With MACE-MPA-0 (machine-learned potential), we obtain for BiScO₃ (space group No. 156) an atomic volume of 14 Å3/atom. As measured, BiScO3 (C2) has a volume of 13.73 Å³/atom (diffraction). With GGA-PBEsol, we obtain for ordered Sc₀.₅Ga₀.₅N (space group No. 26) an atomic volume of 13 Å3/atom. With PET-MAD-S 1.6 (machine-learned potential), we obtain for Zn₂HfSnN₄ (space group No. 7) an atomic volume of 13 Å3/atom. With rev-vdW-DF2, we obtain for BeSnCTe (space group R3m) an atomic volume of 18 Å3/atom. Calculations on YTiZr₂ (space group No. 156) ((0001) plane strained biaxially by -0.5%) with PET-OMAD-S (machine-learned potential) yield an atomic volume of 23 Å3/atom. Calculations on gamma-MoC (space group No. 187) with DFT-LDA yield an atomic volume of 10 Å3/atom. With PBEsol+D3(BJ), we obtain for wurtzite InAs (space group P63mc) an atomic volume of 27 Å3/atom. In the lab, InAs (F-43m) shows a volume of 27.79 Å³/atom (diffraction). Calculations on Ru₂CoSn (space group No. 225) with GGA-PBEsol yield an atomic volume of 14 Å3/atom.